Computed values

When CrF6NaV [Pc, No. 7] is calculated with r²SCAN, the formation energy per atom is -3.08 eV per atom.
We ran HSE06 on CMgO3 [Pnma, No. 62] and found that its computed energy band gap is 6.74 eV.
When Bi2BrF6Rb [C2/m, No. 12] is calculated with r2SCAN+rVV10, the theoretical density is 6.51 g/cm³, the energy above the lowest-energy combination of other phases is 24 meV per atom and the cohesive energy is 3.79 eV per atom.
When S3Sr [Aea2, No. 41] is calculated with PBE, the atomic volume is 25.7 Å³ per atom.
We ran HSEsol on CuPS [Cmc21] and found that its computed Eg (direct) is 1.95 eV, its theoretical density is 4.14 g/cm³ and its energy above the lowest-energy combination of other phases is 34 meV per atom.
We ran PBE on PtTa [P4/mmm, No. 123] and found that its theoretical density is 19.00 g/cm³, its energy above the lowest-energy combination of other phases is -23 meV per atom, its cohesive energy is 7.48 eV per atom and its N(EF) is 0.57 per eV per atom.
When CeCrNO2 [Pnma, No. 62] is calculated with r²SCAN, the computed energy band gap is 0.64 eV.
When Fe2CoIr [Fm-3m] is calculated with PBE, the total magnetic moment per atom is 2.15 μB/atom.
When ZnNi2Co2O8 [Imm2] is calculated with r2SCAN+U, the total magnetic moment per atom is 0.00 μB/atom.
When Li4PbSb2 [R-3m, No. 166] is calculated with r²SCAN, the total magnetic moment per atom is 0.00 μB/atom.
We ran r²SCAN on GdHg2Cd [Fm-3m] and found that its formation energy per atom is -0.42 eV per atom.
When needle-like SrHfSe3 [Pnma] is calculated with HSE06, the computed energy band gap is 0.89 eV.
When Heusler Pd2ZrAl [Fm-3m] is calculated with r²SCAN, the total magnetic moment per atom is 0.00 μB/atom.
When B2O3 [P32, No. 145] is calculated with r2SCAN0, the atomic volume is 7.2 Å³ per atom. In experiments on B2O3 (P3121), the volume is 9.05 Å³/atom (diffraction).
When AlI4Tl [I-4, No. 82] is calculated with r2SCAN+rVV10, the theoretical density is 4.99 g/cm³, the energy above the lowest-energy combination of other phases is 36 meV per atom and the cohesive energy is 2.73 eV per atom.
When IrNi2W [Cmcm, No. 63] is calculated with r²SCAN, the theoretical density is 16.19 g/cm³, the cohesive energy is 6.26 eV per atom and the N(EF) is 0.64 per eV per atom.
We ran r²SCAN on MgCo7 [Fm-3m] and found that its total magnetic moment per atom is 1.50 μB/atom.
When SSiTh [P4/nmm, No. 129] is calculated with PBE, the theoretical density is 7.36 g/cm³, the energy above the lowest-energy combination of other phases is 10 meV per atom, the cohesive energy is 5.97 eV per atom and the N(EF) is 0.22 per eV per atom. Measurements on SSiTh (tetragonal, P4/nmm) find a density of 7.42 g/cm³ (powder, calculated from X-ray cell).
When RbSe2Tl [I4/mcm, No. 140] is calculated with HSE06, the computed Eg (direct) is 1.99 eV.
When KScPdSn [F-43m] is calculated with r²SCAN, the total magnetic moment per atom is 0.00 μB/atom.
We ran an optimally tuned hybrid (PBE-based, with a spin-orbit correction) on monoclinic Ag2CO3 and found that its computed optimally tuned hybrid-functional separation between the lowest direct gap and the fundamental gap is 0.80 eV.
We ran r²SCAN on Re2FeSi [Fm-3m] and found that its atomic volume is 13.0 Å³ per atom.
We ran r²SCAN on T2-Al2C2Mg and found that its formation energy per atom is -0.19 eV per atom.
We ran r²SCAN on Sc9Be4Si8Te3 [P-62m] and found that its G is 67.2 GPa and its modulus of elasticity in tension is 164 GPa.
When B2CLaNi2 [I4/mmm, No. 139] is calculated with r²SCAN, the theoretical density is 6.90 g/cm³, the energy above the lowest-energy combination of other phases is 3 meV per atom, the cohesive energy is 6.01 eV per atom and the N(EF) is 0.36 per eV per atom.
When GeO12Te3Tm2 [P1, No. 1] (ISPIN = 1) is calculated with r2SCAN+rVV10, the theoretical density is 6.42 g/cm³.
When ClIn [P63/mmc, No. 194] is calculated with PBE, the computed energy band gap is 2.54 eV.
We ran r2SCAN+rVV10 on HO2Y [Pmn21, No. 31] and found that its atomic volume is 10.7 Å³ per atom.
When AlNa3O6Ti2 [C2/m, No. 12] (ISPIN = 1) is calculated with r²SCAN, the formation energy per atom is -2.67 eV per atom.
We ran HSE06 on BaS2Sn [P21/c, No. 14] and found that its computed Eg (direct) is 2.56 eV. In experiments on it, the band gap is 2.4 eV (monoclinic).
We ran r2SCAN+rVV10 on Hg2MoP2S2 [P3m1, No. 156] and found that its atomic volume is 21.0 Å³ per atom.
When Cl2KTl [Fd-3m, No. 227] is calculated with r2SCAN+rVV10, the atomic volume is 31.3 Å³ per atom.